Computed values

BaHfRuAs<sub>2</sub> in I-4m2, No. 119; DFT (r2SCAN); ρ: 8.104 g/cm3; mean nearest-neighbour distance: 2.785 Å; cell length a: 4.030 Å; cell length c: 14.30 Å; Hf-site bond length averaged over the 8 nearest neighbours: 2.738 Å
anatase TiO<sub>2</sub>; Buckingham (force field); cell volume per atom: 11.3 Å^3/atom; vs measured: volume 12.01 Å³/atom (diffraction)
TiNbVBi in I4/mmm, No. 139; OFR2; cell volume per atom: 17.9 Å^3/atom
Sc2InAlN4 in P2/m, +1.2% uniaxial strain along [100]; PBEsol on HSE06 bands + spin-orbit coupling; orientation-averaged electron mobility at 300 K: 140.9 cm² V⁻¹ s⁻¹; μ<sub>n</sub> (∥ stress, 300 K): 105.7 cm² V⁻¹ s⁻¹; average μ<sub>e</sub> perpendicular to the stress direction at T = 300 K: 158.4 cm² V⁻¹ s⁻¹; hole mobility μ<sub>h</sub> at 300 K (averaged over directions): 81.82 cm² V⁻¹ s⁻¹; 300 K mobility of holes in the loading direction: 61.70 cm² V⁻¹ s⁻¹; mean hole mobility transverse to the applied stress at 300 K: 91.89 cm² V⁻¹ s⁻¹